Computed values

Compound & Space group & Functional & Remark & Result & experimental value \\
\hline
Cd5TeSe4 & P3m1 & r2SCANh & - & calculated smallest valence-to-conduction band separation at the same k-point 0.96 eV; density ρ 5.58 g/cc; energy relative to competing phases 13 meV per atom & CdSe0.8Te0.2 (alloy, P63mc): band gap 1.56 eV (film, optical absorption) \\
LaGaOS2 & Pbcm & HSE06 & - & calculated smallest valence-to-conduction band separation at the same k-point 3.08 eV; calculated band gap with SOC 3.04 eV & band gap 3.0 eV (diffuse reflectance) \\
Bi₄Te₅S & R-3m & HSE06 & - & calculated smallest valence-to-conduction band separation at the same k-point 0.72 eV & - \\
ZrAg₂Br₆ & R-3 & HSE06 & - & calculated smallest valence-to-conduction band separation at the same k-point 3.03 eV & - \\
AgIn₈P₇F₄₈ & P1 & HSE06 & - & calculated smallest valence-to-conduction band separation at the same k-point 3.49 eV & - \\
BiY₃O₇ & Cmcm & r2SCANh & - & calculated smallest valence-to-conduction band separation at the same k-point 3.09 eV; calculated band gap with SOC 2.89 eV; density ρ 6.47 g/cc; energy relative to competing phases 10 meV per atom & - \\
Pb2TiO4 & Pnma & HSE06 & - & calculated smallest valence-to-conduction band separation at the same k-point 3.97 eV; calculated band gap with SOC 3.27 eV & - \\
TbSbTe₃ & R3m & HSE06 & 4f levels left out & calculated smallest valence-to-conduction band separation at the same k-point 1.11 eV; calculated band gap with SOC 0.61 eV & - \\